DFT results

* Pb2VO4 in I4/mmm: r2SCAN+rVV10 volume 13.4 Å³ per atom
* Ti4GeSiC2 in P-6m2: r2SCAN meta-GGA volume 13.1 Å³ per atom
* GaNbO4 in C2/m, +1.5% biaxial strain in the (010) plane: DFT (PBEsol) volume 12.7 Å³ per atom [experiment: unstrained GaNbO4 (C2): volume 12.59 Å³/atom (diffraction)]
* SnTaSe₂ in P-6m2, -2.25% [1-100] uniaxial strain: HSE06 hybrid DFT volume 23.0 Å³ per atom